Calculated properties

* BaCdOPo (space group P63mc), +1.5% biaxial strain in the (10-10) plane: DFT-PBEsol volume 29.1 Å³/atom
* h-boron nitride: rVV10 volume 9.1 Å³/atom [experiment: volume = 9.04 Å³/atom (diffraction)]